First-principles data

| Formula | Space group | System | experiment | Functional | Theoretical bandgap energy [eV] |
|---|---|---|---|---|---|
| monoclinic nickel diphosphide | - | - | band gap 0.73 eV (optical absorption edge at room temperature) | r2SCANh | 1.14 |
| hexagonal CsRbCd2I6 | P63/mmc, hexagonal | - | - | HSE06 | 1.94 |
| rhombohedral KAgBi2Te4 | R-3m, rhombohedral | - | - | r2SCAN+rVV10 | 1.03 |
| Pd3As5Br21 | P-1 | - | - | HSE06 | 2.41 |
| monoclinic ZnSbO2F | P21, monoclinic | - | - | HSE06+D3 | 4.04 |
| cubic Cs2LiAlF6 | Fm-3m, cubic | - | - | HSE06 | 9.17 |
| BaGeP2 | I-42d | no spin | - | PBE | 0.52 |
| tetragonal NaMn2CuP2 | P4/nmm, tetragonal | - | - | r2SCAN | 0.52 |
| Rb3SeS2 | P31m | - | - | r2SCAN+rVV10 | 1.50 |
| Ba2SrMoO6 | P21/c | - | - | r2SCANh | 3.46 |
| orthorhombic Rb3OCl | Pnma, orthorhombic | - | - | PBE | 0.67 |
| LiTiPtIn | F-43m | start: HSE06 | - | GW (G₀W₀@HSE06) | 1.21 |